MnV2O6 (C2/m): theory against experiment

Direct gap. Calculations give 0.79 eV with PBE, 1.63 eV with r2SCAN+U and 2.58 eV with HSE06. Experiment gives 1.44 eV (smallest direct gap, powder, diffuse reflectance).

Volume. Calculations give 13.05 Å³/atom with r2SCAN+U, 13.62 Å³/atom with PBE and 12.87 Å³/atom with PBEsol. In the lab it is 11.39 Å³/atom (diffraction).

Formation energy. Calculations give -2.183 eV/atom with PBE, -2.225 eV/atom with PBEsol and -2.33 eV/atom with r2SCAN+U. Measurements give -477.9 kcal/mol, or -2.303 eV/atom (formation enthalpy, 298 K, calorimetry).

Band gap. Calculations give 2.57 eV with HSE06, 1.63 eV with r2SCAN+U, 0.74 eV with PBE, 0.23 eV with LDA and 0.37 eV with PBEsol. In the lab it is 1.31 eV (powder, diffuse reflectance).